compound	space group	system	theory	remark	result	observed
orthorhombic GdIS	Pmmn, orthorhombic	-	r2SCAN+rVV10, at 300 K with vibrations	-	r2SCAN volume at 300 K including vibrational effects 35.62 A^3/atom	-
tetragonal Al3GaSb4	I-42m, tetragonal	-	DFT (r2SCAN)	-	mean atomic volume 29.3 A^3/atom	-
Be2GeSiAs4	Pc	-	r2SCAN+rVV10	-	formation energy -0.26 eV atom⁻¹	-
Ni12Cu4Zn6PbBi2	P4/mmm	-	DFT (r2SCAN)	-	bulk modulus B0 90 GPa	-
triclinic Ge6In14PdS28 (010) surface	P-1, triclinic	-	DFT (r2SCAN)	-	ionization potential 5.40 eV	-
Nb3O7	C2/m	(001) surface	DFT (r2SCAN)	-	workfunction 3.01 eV	-
tetragonal MnNb2O3 (221) surface	P4/mmm, tetragonal	-	DFT-PBEsol	-	surface energy γ 1.93 J/m^2	-
HfTe2	P-3c1	-	optB86b-vdW	-	D_calc 7.57 g cm⁻³; energy relative to the most stable decomposition products 27 meV atom⁻¹; electronic density of states at the Fermi level N(EF) 0.34 per eV per atom	-
orthorhombic InMgPTe (100) surface	Pmn2_1, orthorhombic	-	r2SCAN+rVV10	-	surface energy γ 0.54 J/m^2	-
tetragonal Cu5Pt4 (301) surface	I4/mmm, tetragonal	slab: large	DFT (r2SCAN)	-	r2SCAN-calculated hydrogen adsorption energy ΔE_H -0.57 eV; r2SCAN-calculated sulfur adsorption energy ΔE_S -1.56 eV; hydrogen adsorption energy minus sulfur adsorption energy with the r2SCAN meta-GGA functional 0.98 eV	-
tetragonal CdCu3In3MgS16Si4	P-4, tetragonal	-	derived from HSE06, and from the study of doping limits (r2SCAN, against HSE06's band edges)	-	doping-limit window width 0.64 eV	-
orthorhombic FeMg5O8Si	Immm, orthorhombic	-	hybrid DFT (HSE06)	-	formation energy -2.65 eV atom⁻¹	-
monoclinic N11O7ScTi4Zn12Zr (010) surface	Pc, monoclinic	-	DFT (r2SCAN)	on (010), C next to Sc, H to O	adsorption energy ΔE_ads of CH4 dissociated into neighboring fragments, calculated with r2SCAN 0.28 eV	-
monoclinic Bi3Gd13O24	Pm, monoclinic	-	DFT (r2SCAN)	the magnetic order is undecided	net magnetization 0.17 μB/atom	-
rhombohedral As2Mo6Te6Th (11-20) surface	R-3, rhombohedral	-	RPBE	-	H adsorption energy (RPBE) -0.05 eV	-
Be27PoS26	P3m1	(11-20) surface	DFT (r2SCAN)	-	surface energy γ 0.62 J/m^2	-
rhombohedral Ag15Al15Hg2O32	R-3m, rhombohedral	-	DFT (r2SCAN)	-	formation energy -2.04 eV atom⁻¹	-
rhombohedral GaInS3	R3m, rhombohedral	-	hybrid DFT (HSE06)	-	computed band gap 2.01 eV	GaInS3 (P61): band gap = 2.73 eV (imaging spectroscopic ellipsometry)
triclinic AlGa3Li4N8Sr4	P1, triclinic	-	DFT (r2SCAN)	-	ion-clamped dielectric constant (r²SCAN) 5.43	-
rhombohedral Bi3S6Sb	R-3m, rhombohedral	-	r2SCAN+rVV10	-	D_calc 6.07 g cm⁻³; energy relative to the most stable decomposition products 43 meV atom⁻¹; cohesive energy per atom 3.27 eV atom⁻¹	-
Hf2Ni2AlSb	I-42d	-	DFT (r2SCAN)	-	formation energy -0.70 eV atom⁻¹	-
Li5Ag4CuSc6In4O20	C2/m	(110) surface	DFT (r2SCAN)	-	surface energy γ 1.23 J/m^2	-
chalcopyrite silver gallium selenide	I-42d, tetragonal	-	DFT (r2SCAN)	-	D_calc 5.60 g cm⁻³; energy relative to the most stable decomposition products -39 meV atom⁻¹; cohesive energy per atom 3.23 eV atom⁻¹	density = 5.84 g/cm³ (chalcopyrite, X-ray), cohesive energy = 3.651 eV per atom (mass spectrometry)
tetragonal La2Mo3S12 (101) surface	P-42_1m, tetragonal	-	DFT (r2SCAN)	-	ionization potential 6.09 eV	-